1. NbRu3Ta2 (space group Cmmm): r2SCAN+rVV10 density of states within about 0.4 eV of the Fermi level 0.849 states/eV per atom
2. MnCoSe2 (space group P-4m2): optB86b-vdW (remark: doubtful; without LO-TO splitting) top optical phonon 308 cm-1
3. GeO2 (space group P21/c): r2SCAN+rVV10 volume 14 Å³/atom; vs measured: GeO2 (P42/mnm): volume = 9.26 Å³/atom (diffraction)
4. Cd2HfO6Sn (space group R3): hybrid DFT (HSE06) calculated band gap 3.6 eV
5. CdMgZn2Zr2 (space group Imma): SOGGA11 energy of formation -0.1 eV/atom
6. Sr4As2HBr (space group R-3m): PET-OMAD-S+D3(BJ) (machine-learned potential) energy of formation -1.3 eV/atom
7. CsKAuAs (space group Ama2): DFT (r2SCAN) (remark: without LO-TO splitting) top optical phonon 205 cm-1
8. Br4InNaRb2 (space group P2/m): hybrid DFT (HSE06) energy of formation -1.6 eV/atom
9. AlSnZnZr (space group Pmmm): DFT (r2SCAN) density of states within about 0.2 eV of the Fermi level 0.432 states/eV per atom, mean Fermi velocity 6.286 10⁵ m/s, Drude plasma energy (mean over directions) 6.171 eV, resistivity times mean free path, ρλ (mean over directions) 10.84 10⁻¹⁶ Ω m²
10. CInScTi2 (space group P4/mmm): hybrid DFT (HSE06) lowest optical phonon at the zone centre (negative if imaginary) 143.3 cm⁻¹
11. BaNiBr6 (space group R-3m): hybrid DFT (HSE06) (remark: doubtful) calculated smallest direct gap 0.751 eV
12. Mg2O4Zr (space group C2/m): PET-OMAD-S (machine-learned potential) shear modulus (Hill average) 56.48 GPa, Young's modulus (Hill average) 148.4 GPa, Poisson's ratio (Hill average) 0.314, longitudinal speed of sound in a polycrystal 7.442 km/s, transverse speed of sound in a polycrystal 3.877 km/s, elastic Debye temperature 551.2 K
13. Mo5Ta2 (space group I4/mmm): LAK density of states within about 0.2 eV of the Fermi level 0.501 states/eV per atom
14. MgCdZnO3 (space group P3m1), -0.5% biaxial strain in the (0001) plane: DFT (PBEsol) energy relative to the unstrained cell 0.357 meV/atom, mean in-plane stress, positive in tension -0.944 GPa
15. CdLiO2Rb (space group C2/m): r2SCANh calculated band gap 2.5 eV
16. Nb2MoRu (space group Fm-3m): DFT (r2SCAN) (remark: without LO-TO splitting) top optical phonon 230 cm-1
17. La4Pt4SbP3 (space group Imm2): MACE-MPA-0 (machine-learned potential) lowest optical phonon at the zone centre (negative if imaginary) 28.85 cm⁻¹
18. Mg4S2SeTe (space group Pm): DFT (r2SCAN) volume 26 Å³/atom
19. Pt2Si (space group P-62m): DFT-LDA density of states within about 0.2 eV of the Fermi level 0.212 states/eV per atom
20. AlAs2B4Sb3 (space group Imm2), +1.5% uniaxial strain parallel to [001]: DFT (PBEsol) (remark: without LO-TO splitting) top optical phonon 620 cm-1
21. AgC2InZr4 (space group P-6m2): DFT (r2SCAN) resistivity from phonons at 300 K (in the basal plane) 44.30 μΩ cm, resistivity from phonons at 300 K (along c) 294.6 μΩ cm, electron-phonon coupling constant λ 1.099, electrons' mean free path at 300 K 3.992 nm
22. A15 Cr3Ge, -4.5% equibiaxial strain in (111): hybrid DFT (HSE06) (remark: without LO-TO splitting) top optical phonon 379 cm-1
23. monoclinic gallium telluride (space group C2/m): PET-MAD-S 1.6+D3(BJ) (machine-learned potential) volume 30 Å³/atom; vs measured: volume = 29.94 Å³/atom (diffraction)
24. Ag2GeSSe3Zn (space group Cm): DFT (PBEsol) volume 23 Å³/atom